Simulation summary

NbTiCN [P3m1] was studied in DFT (PBEsol), where its ρ_calc equals 6.590 g/cm³, its average nearest-neighbor distance equals 2.188 angstrom, its a-axis lattice constant equals 2.963 angstrom, its lattice parameter c equals 5.527 angstrom and its average nearest-neighbor distance at the 6-coordinate Ti site equals 2.181 angstrom.

B2 ScRu [Pm-3m] (+1% biaxial strain in the (001) plane, other dimensions held) was studied in DFT-LDA, where its ρ0λ within the basal plane equals 6.277 10⁻¹⁶ Ω m², its c-axis resistivity–mean free path product equals 6.161 10⁻¹⁶ Ω m², its strain energy equals 3.485 meV per atom and its mean biaxial stress (tension positive) equals 3.733 GPa.

Within GW (G0W0 from PBE), zinc-blende AlAs [F-43m] (under uniaxial strain of -0.8% in the [001] direction) is found to have a calculated direct gap Eg,dir of 2.940 eV. Measurements on unstrained AlAs (zincblende, F-43m) find a smallest direct gap of 3.03 eV (300 K, excitonic gap, photoluminescence).

NbMo2 [I4/mmm] was studied in DFT (r2SCAN), where its average DOS within approximately ±0.2 eV of the Fermi level equals 0.458 states/eV per atom, its average band velocity magnitude at EF equals 7.808 10⁵ m/s, its Voigt–Reuss–Hill shear modulus equals 102.2 GPa, its aggregate Young's modulus Y (VRH) equals 268.4 GPa, its elastic stiffness c11 equals 434.6 GPa and its elastic stiffness c12 equals 144.6 GPa.

Within DFT (PBE), nickeline (NiAs) (ε_biax = -1% in the (11-20) plane) is found to have a volume of 14.4 A^3/atom. Experimentally, unstrained NiAs (P63/mmc) has a volume of 14.07 Å³/atom (diffraction).

Within DFT (PBEsol), hexagonal La2O2S (at 4 gigapascals) is found to have an incompressibility of 126 GPa.

Within PET-OMAD-S (machine-learned potential), ZrPtGe [F-43m] is found to have a volume of 19.2 A^3/atom. When ZrPtGe (Pnma) is measured, the volume is 16.91 Å³/atom (295 K, diffraction).

Within PBE0@PBE, GaBP2 [P3m1] is found to have a calculated direct gap Eg,dir of 2.531 eV.

HfTi2N3 [I4/mmm] was studied in PET-OMAD-S (machine-learned potential), where its incompressibility equals 249 GPa.

Al2NP [R-3m] was studied in DFT (PBEsol), where its Debye temperature from elastic constants equals 585.5 K.

L10 CuPd [P4/mmm] was studied in WC (remark: doubtful: it includes the strain energy of another functional's geometry), where its mixing enthalpy (reference states: Pd and Cu, both in space group Fm-3m) equals -111.3 meV per atom.

Al [Fm-3m] was studied in SCAN, where its average DOS within approximately ±0.4 eV of the Fermi level equals 0.382 states/eV per atom.

Within PBE+D3(BJ), Al2PSb [P-4m2] (under uniaxial strain of +2% in the [100] direction) is found to have a calculated Eg of 0.52 eV.

Within rSCAN, wurtzite BAs is found to have a volume of 13.7 A^3/atom. When BAs (F-43m) is measured, the volume is 13.63 Å³/atom (diffraction).

Within GW (G0W0 from PBEsol), BN [Fmm2] (ε_biax = +0.5% in the (010) plane) is found to have a calculated Eg of 4.98 eV. Experimentally, unstrained BN (hexagonal, P63/mmc) has a band gap of 6.0 eV (direct).

wurtzite GaN [P6_3mc] (ε_biax = -2% in the (0001) plane) was studied in DFT (PBEsol) (remark: doubtful), where its mean biaxial stress (tension positive) equals -9.098 GPa.

ZrAl2 [P6/mmm] was studied in DFT (PBEsol), where its incompressibility equals 113 GPa.

delafossite CuAlO2 [R-3m] (at 16 gigapascals) was studied in DFT (PBEsol), where its lowest optical-branch frequency at the BZ center (negative for an imaginary mode) equals 140.5 cm^-1, its mean electronic dielectric constant ε∞ equals 5.870, its average κL at 300 K equals 94.39 W m-1 K-1, its κ_lat ⊥ c at 300 K equals 92.88 W m-1 K-1, its orientation-averaged phonon thermal conductivity at 300 K for isotopically pure material equals 96.24 W m-1 K-1 and its orientationally averaged refractive index in the long-wavelength limit equals 2.423. In the lab, CuAlO2 (R-3m) at ambient pressure shows an electronic permittivity of 3.6 (single crystal, along c, refractive index from interference fringes). In the lab, CuAlO2 (delafossite, R-3m) at ambient pressure shows a thermal conductivity of 3.5 W/(m K) (298 K, bulk material).

Within DFT (r2SCAN), ScAuAl [P6_3mc] is found to have an average DOS within approximately ±0.2 eV of the Fermi level of 0.475 states/eV per atom.

gamma-TiCu [P4/nmm] (ε_biax = -2.4% in the (110) plane) was studied in SevenNet-0 (machine-learned potential), where its strain energy equals 13.88 meV per atom and its mean biaxial stress (tension positive) equals -6.714 GPa.

Within DFT (r2SCAN), AgRhO2 [R-3m] is found to have a calculated Eg of 0.35 eV. Experimentally, it has a band gap of 1.7 eV (powder, diffuse reflectance).

Within DFT (r2SCAN), cubic ZnTe (ε_biax = +0.8% in the (001) plane) is found to have a strain energy of 0.788 meV per atom and a mean biaxial stress (tension positive) of 0.514 GPa.

Au2S [Pn-3m] (ε_biax = -1% in the (001) plane) was studied in DFT (r2SCAN), where its ρ_calc equals 9.651 g/cm³, its average nearest-neighbor distance equals 2.284 angstrom, its shortest Au nearest-neighbour distance equals 2.284 angstrom, its longest Au–X distance (X = first-shell neighbor) equals 2.284 angstrom and its lattice strain perpendicular to the (001) planes equals 1.847 %. Experimentally, unstrained Au2S (cubic, Pn-3m) has a density of 11 g/cm³ (298 K).

purple plague (AuAl2) (ε_biax = +0.8% in the (110) plane) was studied in DFT (PBEsol), where its electrical resistivity at 300 K equals 5.9 uOhm cm. Experimentally, unstrained AuAl2 (Fm-3m) has a resistivity of 8 μΩ cm.